tetragonal barium hafnium selenide (Ba<sub>2</sub>HfSe<sub>4</sub>) (#139) / DFT (r2SCAN) / formation energy: -2.04 eV/atom
thortveitite (Sc2Si2O7) (C2/m), at 12 GPa / rigid-ion Morse (force field) / volume: 11.0 Å³/atom; vs measured: Sc2Si2O7 (C2/m) at ambient pressure: volume = 11.47 Å³/atom (diffraction)
cubic Ba<sub>2</sub>InPO<sub>6</sub> (#225) / hybrid DFT (HSE06) / volume: 12.2 Å³/atom
Ni2C (I4/mcm), at 8 GPa / DFT (r2SCAN) / lattice constant a: 4.677 Å / lattice constant c: 4.582 Å / density: 8.576 g/cm³ / mean distance to the nearest neighbour: 2.053 Å / mean distance from the C site to its 10 nearest neighbours: 2.101 Å
monoclinic K<sub>2</sub>HSI (#11) / DFT (r2SCAN) / mean distance from the I site to its 9 nearest neighbours: 3.565 Å
tetragonal Ba<sub>2</sub>TiS<sub>2</sub>Te<sub>2</sub> (#139) / DFT (r2SCAN) / formation energy: -1.87 eV/atom
rhombohedral Ga<sub>4</sub>BSb<sub>5</sub> (#160) / r2SCAN+SOC (remark: doubtful: it includes the strain energy of another functional's geometry) / formation energy: -0.02 eV/atom
tetragonal intermetallic TiAu<sub>4</sub> (#87) / r2SCAN+rVV10 / volume: 16.7 Å³/atom
trigonal barium zinc oxide (BaZnO<sub>2</sub>) (#152), under uniaxial strain of -3% in the [1-100] direction / DFT (PBEsol) (remark: without LO-TO splitting) / highest zone-center phonon frequency: 632 cm-1
orthorhombic intermetallic Nb<sub>3</sub>CuAu<sub>2</sub>Zn<sub>6</sub> (#65), under uniaxial strain of -2.4% in the [010] direction / DFT (r2SCAN) (remark: without LO-TO splitting) / highest zone-center phonon frequency: 239 cm-1
YMn2Sn2 (Fmmm) / DFT (r2SCAN) / density of states within about 0.4 eV of the Fermi level: 0.469 states/eV per atom / spin polarisation near the Fermi level: -48.20 % / largest spin moment on one atom: 4.060 μB
cubic intermetallic VIr<sub>3</sub> (#221) / WC / density of states within about 0.2 eV of the Fermi level: 0.553 states/eV per atom / mean Fermi velocity: 4.766 10⁵ m/s
cubic cesium potassium tantalum oxide (CsKTa<sub>2</sub>O<sub>6</sub>) (#225) / SevenNet-0 (machine-learned potential) / elastic Debye temperature: 539.9 K
zinc-blende AlP (F-43m), -2.4% biaxial strain in the (111) plane / DFT (LDA) / energy relative to the unstrained cell: 14.49 meV/atom / mean in-plane stress, positive in tension: -4.935 GPa
hexagonal intermetallic LaNiBi (#194) / hybrid DFT (HSE06) / formation energy: -0.80 eV/atom
triclinic Al<sub>2</sub>SeSCl<sub>2</sub> (#2) / r2SCAN+D3(BJ) / hole mass (harmonic mean over directions): 1.376 m_e / highest zone-centre vibration of the computed cell: 571.1 cm⁻¹ / energy of mixing from AlSCl and AlSeCl in the C2/m structure: 0.878 meV/atom
orthorhombic ordered Hf<sub>1.5</sub>Ti<sub>1.5</sub>In (#21) / DFT (r2SCAN) (remark: doubtful: the average over energy may be far from the value at the Fermi level itself, and can even change the other way) / density of states within about 0.4 eV of the Fermi level: 0.902 states/eV per atom
monoclinic Rb<sub>2</sub>Zn<sub>2</sub>OSe<sub>2</sub> (#12), under uniaxial strain of -1% in the [100] direction / hybrid DFT (HSE06) / calculated band gap: 3.08 eV
monoclinic gallium aluminum telluride (Ga<sub>2</sub>AlTe<sub>3</sub>) (#12), ε = +2.4% along [010], all other strain components zero / HSE06+D3(BJ) / calculated smallest direct gap: 1.805 eV
Cu2InAlO4 (C2/m) / r2SCAN-L / mean electron effective mass: 0.54 m_e
rhombohedral Sc<sub>2</sub>GeSe (#166), under +1.12% shear between [0001] and [1-100] / HISS / lowest optical phonon at the zone centre (negative if imaginary): 136.5 cm⁻¹
tetragonal calcium magnesium tungsten oxide (CaMgW<sub>2</sub>O<sub>8</sub>) (#82) / DFT (PBEsol) (remark: doubtful: the cell and its end members may not have kept one structure) / energy of mixing from CaWO4 and MgWO4 in the I41/a structure: 17.78 meV/atom
Ca5Pd (P-62m) / optB88-vdW (remark: without LO-TO splitting) / highest zone-center phonon frequency: 207 cm-1
Ir2PdMg3 (Cmmm) / hybrid DFT (HSE06) / lowest optical phonon at the zone centre (negative if imaginary): 66.11 cm⁻¹